Calculated properties

| crystal | space group | case | theory | remark | result | experiment |
|---|---|---|---|---|---|---|
| NbSiC2 | R3m | - | MACE-MPA-0 (machine-learned potential) | - | C44 62.43 GPa; Poisson's ratio (Voigt–Reuss–Hill average) 0.312; vL (polycrystal) 7.242 km/s; aggregate shear-wave velocity VS 3.788 km/s; θD from elastic constants 540.1 K | - |
| intermetallic Ni2PtPd | P4/mmm | - | MACE-MPA-0 (machine-learned potential) | - | C44 117.0 GPa; Poisson's ratio (Voigt–Reuss–Hill average) 0.323; vL (polycrystal) 4.848 km/s; aggregate shear-wave velocity VS 2.482 km/s; θD from elastic constants 349.1 K | - |
| intermetallic YMnBi2 | I4/mmm | - | MACE-MPA-0 (machine-learned potential) | - | C44 16.78 GPa | - |
| 2H-SiC | P63mc | - | GFN1-xTB (tight binding) | - | C44 107.4 GPa; Poisson's ratio (Voigt–Reuss–Hill average) 0.231; Vickers hardness HV from an empirical formula 20.07 GPa; vL (polycrystal) 11.37 km/s; aggregate shear-wave velocity VS 6.721 km/s; θD from elastic constants 987.4 K | SiC (3C, F-43m): Debye temperature = 1200 K (300 K); SiC (phase not stated): Knoop hardness = 2500 kgf/mm² (100 g load, average), longitudinal speed of sound = 11400 m/s (ceramic, sintered, high density plate, ultrasound), transverse speed of sound = 7.27 km/s (approximate); SiC (α, P63mc): Poisson's ratio = 0.14 |
| Ta2WCrN2 (tantalum tungsten chromium nitride) | P4mm | - | PET-OMat-S (machine-learned potential) | - | C44 127.9 GPa; Poisson's ratio (Voigt–Reuss–Hill average) 0.278; vL (polycrystal) 5.998 km/s; aggregate shear-wave velocity VS 3.324 km/s; θD from elastic constants 482.7 K | - |
| BiMnO2S | P4mm | - | MACE-MPA-0 (machine-learned potential) | doubtful: it relaxed to a cell whose proportions differ from the given one's by over 8% | C44 24.51 GPa; Poisson's ratio (Voigt–Reuss–Hill average) 0.326; vL (polycrystal) 4.855 km/s; aggregate shear-wave velocity VS 2.465 km/s; θD from elastic constants 324.0 K | - |
| alpha-cristobalite SiO2 | P41212 | - | GGA-PBEsol | - | C44 70.58 GPa | C44 = 67.2 GPa (single crystal, Brillouin scattering) |
| YSc2GaN4 (yttrium scandium gallium nitride) | R-3m | using the YSc2InN4 cell parameters | MACE-MPA-0 (machine-learned potential) | - | C44 53.56 GPa; Poisson's ratio (Voigt–Reuss–Hill average) 0.314; vL (polycrystal) 6.469 km/s; aggregate shear-wave velocity VS 3.372 km/s; θD from elastic constants 480.9 K | - |
| Pb2ZrTiO6 | P4/mmm | - | SevenNet-0 (machine-learned potential) | - | C44 65.61 GPa; Poisson's ratio (Voigt–Reuss–Hill average) 0.303; vL (polycrystal) 5.786 km/s; aggregate shear-wave velocity VS 3.078 km/s; θD from elastic constants 427.9 K | - |
| Si5Ge3Sn2 | R3m | - | GFN1-xTB (tight binding) | - | C44 25.80 GPa; Poisson's ratio (Voigt–Reuss–Hill average) 0.311; Vickers hardness HV from an empirical formula 4.692 GPa; vL (polycrystal) 5.275 km/s; aggregate shear-wave velocity VS 2.763 km/s; θD from elastic constants 317.6 K | - |
| intermetallic WRu2Co | P4/mmm | - | MACE-MPA-0 (machine-learned potential) | - | C44 190.5 GPa; Poisson's ratio (Voigt–Reuss–Hill average) 0.289; vL (polycrystal) 6.145 km/s; aggregate shear-wave velocity VS 3.347 km/s; θD from elastic constants 466.7 K | - |
| Ga2BP3 | P3m1 | - | MACE-MPA-0 (machine-learned potential) | - | C44 40.52 GPa; Poisson's ratio (Voigt–Reuss–Hill average) 0.294; Vickers hardness HV from an empirical formula 6.489 GPa; vL (polycrystal) 6.218 km/s; aggregate shear-wave velocity VS 3.360 km/s; θD from elastic constants 428.6 K | - |
| beta-silicon nitride | P63/m | starting from the P63/m structure | non-SCC DFTB (tight binding) | - | C44 87.17 GPa | C44 = 108 GPa (single crystal, Brillouin scattering) |
| cubic perovskite yttrium orthoaluminate | - | - | GGA-PBEsol | - | C44 153.0 GPa; Poisson's ratio (Voigt–Reuss–Hill average) 0.221; vL (polycrystal) 8.694 km/s; aggregate shear-wave velocity VS 5.202 km/s; θD from elastic constants 797.1 K | YAlO3 (Pnma): longitudinal speed of sound = 8.127 km/s (isotropic value from measured K); YAlO3 (perovskite structure, Pnma): transverse speed of sound = 4.57 km/s (polycrystal) |
| Hf2ZrMoN4 (hafnium zirconium molybdenum nitride) | P3m1 | - | PET-OMAD-S (machine-learned potential) | - | C44 127.7 GPa; Poisson's ratio (Voigt–Reuss–Hill average) 0.285; vL (polycrystal) 6.246 km/s; aggregate shear-wave velocity VS 3.425 km/s; θD from elastic constants 505.6 K | - |
| SnSi4C5 | P3m1 | - | PET-OMat-S (machine-learned potential) | - | C44 135.9 GPa | - |